{"formula": "FeRh5", "sg": "#164", "xc": "r2SCAN meta-GGA", "maximum local moment m_max [μ_B]": 3.17, "saturation magnetisation μ_0M_s [T]": 0.50, "abs((N_↑ − N_↓)/(N_↑ + N_↓)) at EF [%]": 8, "magnetic energy difference ΔE = E_other − EFM (lowest-energy other order) [meV per magnetic atom]": 4.7}
{"formula": "CoMnP", "sg": "#216", "xc": "GGA-PBE", "maximum local moment m_max [μ_B]": 2.78, "saturation magnetisation μ_0M_s [T]": 0.91, "abs((N_↑ − N_↓)/(N_↑ + N_↓)) at EF [%]": 100, "magnetic energy difference ΔE = E_other − EFM (lowest-energy other order) [meV per magnetic atom]": 107, "experimental value": "CoMnP (Pnma): saturation moment per atom = 1.01 μB (powder, magnetization)"}
{"formula": "Eu2SiO4", "sg": "Cmcm", "xc": "r2SCAN meta-GGA", "maximum local moment m_max [μ_B]": 6.76, "saturation magnetisation μ_0M_s [T]": 1.57, "abs((N_↑ − N_↓)/(N_↑ + N_↓)) at EF [%]": 100, "magnetic energy difference ΔE = E_other − EFM (lowest-energy other order) [meV per magnetic atom]": 7, "experimental value": "Eu2SiO4 (P21/c): ordered moment = 6.36 μB (for Eu, saturation magnetization per Eu ion); Eu2SiO4 (orthorhombic, Pnma): saturation moment per atom = 1.86 μB (single crystal, 0 K)"}
{"formula": "RuO2", "sg": "Pa-3", "xc": "r2SCAN meta-GGA", "maximum local moment m_max [μ_B]": 0.57, "saturation magnetisation μ_0M_s [T]": 0.00, "abs((N_↑ − N_↓)/(N_↑ + N_↓)) at EF [%]": 0.0, "magnetic energy difference ΔE = E_other − EFM (lowest-energy other order) [meV per magnetic atom]": -6}
{"formula": "U3Sb2N2", "sg": "I4/mmm", "xc": "GGA-PBE", "maximum local moment m_max [μ_B]": 2.56, "saturation magnetisation μ_0M_s [T]": 0.48, "abs((N_↑ − N_↓)/(N_↑ + N_↓)) at EF [%]": 99, "magnetic energy difference ΔE = E_other − EFM (lowest-energy other order) [meV per magnetic atom]": 56}
{"formula": "Cu3O4Ti", "sg": "#12", "xc": "r2SCAN meta-GGA", "maximum local moment m_max [μ_B]": 0.62, "saturation magnetisation μ_0M_s [T]": 0.00, "magnetic energy difference ΔE = E_other − EFM (lowest-energy other order) [meV per magnetic atom]": -5}
{"formula": "glaserite-type K3O8V2Yb", "xc": "r2SCAN meta-GGA", "maximum local moment m_max [μ_B]": 0.94}
{"formula": "Rb2KCrO4", "sg": "C2/m", "xc": "r2SCAN+U", "remark": "the magnetic order is undecided", "maximum local moment m_max [μ_B]": 0.76, "saturation magnetisation μ_0M_s [T]": 0.08, "magnetic energy difference ΔE = E_other − EFM (lowest-energy other order) [meV per magnetic atom]": 0.0}
{"formula": "LiMn2FeO4", "sg": "I-4", "xc": "r2SCAN meta-GGA", "maximum local moment m_max [μ_B]": 3.83, "saturation magnetisation μ_0M_s [T]": 0.62, "magnetic energy difference ΔE = E_other − EFM (lowest-energy other order) [meV per magnetic atom]": -363}
{"formula": "Cl5Rb3V", "sg": "#11", "xc": "r2SCAN+rVV10", "maximum local moment m_max [μ_B]": 2.30, "saturation magnetisation μ_0M_s [T]": 0.00, "magnetic energy difference ΔE = E_other − EFM (lowest-energy other order) [meV per magnetic atom]": -240}
{"formula": "GdRhPb", "sg": "P-62m", "xc": "r2SCAN meta-GGA", "maximum local moment m_max [μ_B]": 7.08, "saturation magnetisation μ_0M_s [T]": 0.00, "abs((N_↑ − N_↓)/(N_↑ + N_↓)) at EF [%]": 0.0, "magnetic energy difference ΔE = E_other − EFM (lowest-energy other order) [meV per magnetic atom]": -1}
{"formula": "Ag2Cu7O8", "sg": "#35", "xc": "r2SCAN meta-GGA", "remark": "the magnetic order is undecided", "maximum local moment m_max [μ_B]": 0.58, "saturation magnetisation μ_0M_s [T]": 0.00, "magnetic energy difference ΔE = E_other − EFM (lowest-energy other order) [meV per magnetic atom]": -23}